Calculated properties

According to PBEsol, delta′-NbN(10-10) (thickness t = 10.2 Å) has a WF of 3.8 eV. When NbN (phase not stated) is measured, the work function is 3.92 eV.
At the PBE level, trigonal CdZnSe2(11-20) (P3m1, trigonal) (thickness t = 4.2 Å) shows an E_surf of 0.2 J/m².
According to PBE0, a neutral In-on-Ta antisite in wolframite InTaO4 (P2/c) (24-atom cell) has a calculated largest gap near E_F of 3.773 eV, a calculated occupied-unoccupied gap of 1.582 eV, a M_tot per cell of 2 μ_B and a highest spin moment of any atom of 0.673 μ_B.
According to r2SCAN, vacancy-ordered double perovskite K2PtBr6 has a length of lattice vector a of 10.37 angstrom, a density ρ of 4.485 g/cm^3, a mean nearest-neighbour distance of 2.747 angstrom and a smallest interatomic separation of 2.483 angstrom. In the lab, it shows a = 10.293 Å (experimental value quoted from Wruk et al.) and a density of 4.66 g/cm³ (297 K).